Simulation summary

Hf3ZrBi2As2 in P3m1
functional: r²SCAN
average volume per atom: 23 Å³ per atom

yttrium nickel fluoride (Y2NiF8) in C2/m, (110)-oriented surface, slab thickness = 5.5 Å
functional: HSE03
electron affinity (EA): 1.8 eV

alpha-germanium monosulfide, nanosheet, number of layers: 2
functional: LDA
electron affinity (EA): 3.8 eV
lab value: GeS (Pnma): electron affinity = 4.11 eV (photoemission ionisation energy minus band gap)

intermetallic YScPd2 in P4/mmm
functional: PET-MAD-S 1.6 (machine-learned potential)
Hill shear modulus: 30.02 GPa
E_VRH: 80.62 GPa
C11: 128.7 GPa
C12: 59.61 GPa
C13: 65.95 GPa
C33: 129.8 GPa